Computed values

As1 Br1 Mn1 Ni1 in P3m1, No. 156 by PET-OMat-S (machine-learned potential) => lowest zone-center optical phonon frequency (negative if imaginary) 51.71 cm^-1
hcp Ca, starting from the Cmcm structure by GGA-PBE => ρλ along the c-axis 13.82 10⁻¹⁶ Ω m²
W4Mo3 in Fmmm, -0.5% biaxial strain in the (001) plane by EAM (force field) => strain-induced change in total energy 1.294 meV per atom, mean in-plane stress (negative in compression) -2.643 GPa
O2 Zr1 in Pbcn, No. 60 by PW91 => reciprocal of the direction-averaged inverse hole effective mass 2.477 mₑ
bcc Fe in Im-3m, No. 229 by GGA-PBE => K$_0$ 185 GPa [observed: bulk modulus 170 GPa (α)]
Hf1 O8 Ti1 V2 in Pm, No. 6, +0.8% (010) biaxial strain by GGA-PBEsol (remark: doubtful: the gap is so narrow that the bands may be crossed or inverted) => calculated band-gap energy 0.04 eV
zinc-blende GaAs in F-43m, +1.5% biaxial strain in the (110) plane by bond-order (force field) (remark: without LO-TO splitting) => highest phonon wavenumber at q = 0 (without LO–TO splitting) 300 cm^-1 [observed: unstrained GaAs (F-43m): highest zone-centre phonon 269 cm⁻¹ (far-infrared ellipsometry)]
Co3 Fe4 Mn1 in Pm, No. 6 by MEAM (force field) => lowest zone-center optical phonon frequency (negative if imaginary) 63.68 cm^-1
Ge1 O6 Si2 in C222, No. 21, +1.5% (001) biaxial strain by GGA-PBEsol => cell volume per atom 14.8 Å³ per atom
Ni1 P1 S3 in C2/m, No. 12, +5.4% [010]/[001] shear strain by rev-vdW-DF2 => average nearest-neighbor distance ⟨d$_{NN}$⟩ 2.123 Å, distance from sulfur to the closest atom in its first coordination shell 2.048 Å, longest S bond length in the first coordination shell 2.053 Å
ReSSe in R3m by PW91 => electronic density of states at the Fermi level N(E$_F$) 0.701 states/eV per atom, average v$_F$ 3.734 10⁵ m/s
Al2 Mn1 Ni3 in P4/mmm, No. 123 by r²SCAN => magnetic moment per atom 0.76 μB/atom
Ir1 K1 La1 O4 in I4mm, No. 107, +0.75% (110) biaxial strain by RPBE => N(E) within ~0.2 eV of E$_F$ 0.531 states/eV per atom
α-GeTe in R3m, -1.2% uniaxial strain along [0001] by RPBE => cell volume per atom 29.1 Å³ per atom [observed: unstrained GeTe (Fm-3m): volume 27.27 Å³/atom (diffraction)]
Hf1 N3 Zr2 in P2$_1$/m, No. 11 by GGA-PBE => N(E) within ~0.4 eV of E$_F$ 0.312 states/eV per atom
F7 Ge1 Tl3 in P4/mbm, No. 127, +0.8% (001) biaxial strain by r²SCAN => strain component in the direction normal to (001) -0.825 %
face-centered cubic Ag by GGA-PBE => K$_0$ 92 GPa [observed: bulk modulus 103 GPa (isotropic)]
GeSiO4 in P63, -1% biaxial strain in the (0001) plane by CHGNet 0.3.0+D3(BJ) (machine-learned potential) => cell volume per atom 16.1 Å³ per atom
SrVOF4 in Fdd2 by PBE+U => cell volume per atom 13.9 Å³ per atom
PtZnSn2 in P-3m1 by GGA-PBE => N(E) within ~0.2 eV of E$_F$ 0.411 states/eV per atom, average v$_F$ 8.501 10⁵ m/s
Al1 Co1 Ti2 in R3m, No. 160 by PET-OMat-S (machine-learned potential) (remark: without LO-TO splitting) => highest phonon wavenumber at q = 0 (without LO–TO splitting) 286 cm^-1
Fe3 Ga1 Ge1 Mn3 in P4mm, No. 99, +2.25% (001) biaxial strain by MACE-MPA-0 (machine-learned potential) => cell volume per atom 12.5 Å³ per atom
C1 Fe4 Si3 in R3, No. 146 by MACE-MPA-0 (machine-learned potential) => ΔE$_f$ -0.15 eV per atom
Na2 S4 Si1 Sr1 in P-42c, No. 112 by r²SCAN => reciprocal of the direction-averaged inverse hole effective mass 1.342 mₑ, energy difference ΔE with respect to the I-42m ordered configuration 117.9 meV per atom